DFT results

| Compound | Symmetry | System | Method | Remark | Result | expt. |
|---|---|---|---|---|---|---|
| BiSeI | Pnma | (010) surface plane, 8.5-Å-thick slab | DFT-LDA | - | conduction band minimum below the vacuum level 4.3 eV | BiSeI (Pnma): electron affinity 4.1 eV (film, UPS ionisation energy minus the measured optical gap) |
| Al3PAsSb | P3m1 | (11-20) surface plane, 6.2-Å-thick slab | DFT (PBE) | - | surface formation energy 0.7 J/m2 | - |
| ZrSn3Se8 | P-3m1 | 2D sheet, layer count 2 | PBE+D3(BJ) | - | conduction band minimum below the vacuum level 5.7 eV | - |
| AlPO4 | P2_1 | (001) surface plane, 4.5-Å-thick slab | DFT-LDA | - | theoretical energy gap 5.5 eV | bulk AlPO4 (phase not stated): optical gap 8.1 eV |
| AgGaSbCl | R3m | (11-20) surface plane, 4.4-Å-thick slab | DFT (PBE) | - | conduction band minimum below the vacuum level 3.4 eV | - |
| PbSiGe2 | Pmn2_1 | - | DFT (PBE) | - | lattice parameter along the a axis 4.193 Å; b-axis length 8.522 Å; c-axis length 6.048 Å | - |
| ordered GaTe0.5Se0.5 | Cm | 2D sheet, layer count 2 | PBE0@PBE | - | theoretical Eg^dir 2.781 eV | GaTe0.5Se0.5 (alloy, monoclinic, C2/m): band gap 1.8 eV (nanostructure, photoluminescence) |
| face-centered cubic Ru | - | - | DFT (PBEsol) | - | mean density of states in a window of roughly ±0.4 eV centred on EF 1.012 states/eV per atom | - |
| NiAl3 | C2/m | (010) surface plane, 8.3-Å-thick slab | EAM (force field) | - | surface formation energy 1.4 J/m2 | - |
| HgMg2ZnS2Te2 | P1 | - | TPSS | doubtful: it includes the strain energy of another functional's geometry | excess enthalpy over a mechanical mixture of Cm HgZn3S2Te2 and Cm HgMg3S2Te2 28.64 meV atom⁻¹ | - |
| HfSn2GeO8 | Immm | - | DFT (PBE) | - | theoretical largest gap near EF 1.271 eV; theoretical energy gap between occupied and unoccupied states 1.271 eV | - |
| SiC | P3m1 | point defect N_C (site 2 of 5), 1 out of 20 | HSE06 hybrid DFT | doubtful | net μ_spin per cell 0.500 μB; highest spin magnetic moment among all atomic sites 0.007 μB | - |
| I-AuBr | I41/amd | Cd substituting for Au, 6.25% Cd | HSE06 hybrid DFT | - | theoretical largest gap near EF 1.118 eV; theoretical energy gap between occupied and unoccupied states 0.496 eV; net μ_spin per cell 1 μB; highest spin magnetic moment among all atomic sites 0.190 μB | - |
| SnGeSi4 | Imm2 | (010) surface plane, H-capped slab of thickness 6.1 Å | DFT (PBE) | - | conduction band minimum below the vacuum level 3.5 eV | - |
| RuNiAl3 | I4mm | (100) surface, 9.2 Å film | DFT (PBE) | - | mean density of states in a window of roughly ±0.2 eV centred on EF 0.478 states/eV per atom | - |
| Al4HfZrC5 | R3m | neutral Hf-on-Al antisite (site 1 of 4), 33-atom cell, from the pure elements | DFT (PBEsol) | doubtful: it includes the strain energy of another functional's geometry | defect formation enthalpy ΔHf -0.5 eV | - |